| Crystal | Symmetry | Case | Theory | Remark | Result | expt. |
|---|---|---|---|---|---|---|
| In4C4PH12ClF12 | Cm, monoclinic | - | DFT (r2SCAN) | - | signed distance to the hull of all other phases (positive above) 37 meV/atom | - |
| NaCo(CO3)2 | R-3, rhombohedral | - | r2SCAN+U | - | decomposition energy per O2 released 0.59 eV per molecule; mass loss as O2 in the first decomposition step 4.0 % | - |
| AlF3 | Pm-3m | - | DFT (r2SCAN) | - | calculated direct band gap 9.52 eV | AlF3 (R-3c): band gap = 11.0 eV (approximate value) |
| RhTaMoO7 | P21/c | - | r2SCAN+rVV10 | - | ρ_calc 7.26 g/cm^3; signed distance to the hull of all other phases (positive above) 18 meV/atom; cohesive energy per atom 6.17 eV/atom | - |
| HfMnZn2 | P21, monoclinic | - | DFT (r2SCAN) | - | ΔE_f -0.19 eV/atom | - |
| K2Fe2O3 | P21/c | - | r2SCAN+U | - | ΔE_f -1.46 eV/atom | - |
| V3Se5 | P-1, triclinic | - | r2SCAN+rVV10 | - | ρ_calc 5.69 g/cm^3; signed distance to the hull of all other phases (positive above) 2 meV/atom; cohesive energy per atom 4.50 eV/atom; DOS(E_F) 0.17 per eV per atom | - |
| Lu2RuO5 | P63/mmc, hexagonal | - | DFT (r2SCAN) | - | maximum local magnetic moment 1.80 μB; spontaneous magnetization 0.00 T; E(lowest non-FM order) − E(FM) -126 meV per magnetic atom | - |
| VCuSi | P-62m | - | DFT (r2SCAN) | - | maximum local magnetic moment 1.64 μB; spontaneous magnetization 0.55 T; magnitude of the spin polarisation P at the Fermi energy 35 %; E(lowest non-FM order) − E(FM) 21 meV per magnetic atom | - |
| AlMoO3(PO4) | P213, cubic | - | r2SCAN+rVV10 | - | net magnetization 0.00 Bohr magnetons per atom | - |
| Cs12Ag2S5 (105) surface | I4/mmm, tetragonal | - | DFT (r2SCAN) | perhaps lowered by a distortion | surface formation energy 0.14 J/m² | - |
| KNa2Sb | P-3m1, trigonal | - | HSEsol | - | calculated energy band gap 0.97 eV | KNa2Sb (cubic, AlCu2Mn type, Fm-3m): band gap = 1.0 eV (p-type) |
| ordered Mg0.2Hg0.8Se | I-4m2, tetragonal | - | r2SCAN+rVV10 | - | ΔE_f -0.47 eV/atom | - |
| RhPS | Pca21 | light: 405, lifetime: 1, gap: HSE06, bands: semilocal | HSE06, with r2SCAN's spin-orbit correction | - | calculated cell absorber E_g 2.17 eV | - |
| NiMo3Te4 | P1, triclinic | - | r2SCAN+rVV10 | - | B_0 61 GPa | - |
| CoO2 | Fd-3m | - | r2SCAN+U | - | cell volume per atom 10.3 Å3/atom | CoO2 (Cm): volume = 10.12 Å³/atom (diffraction) |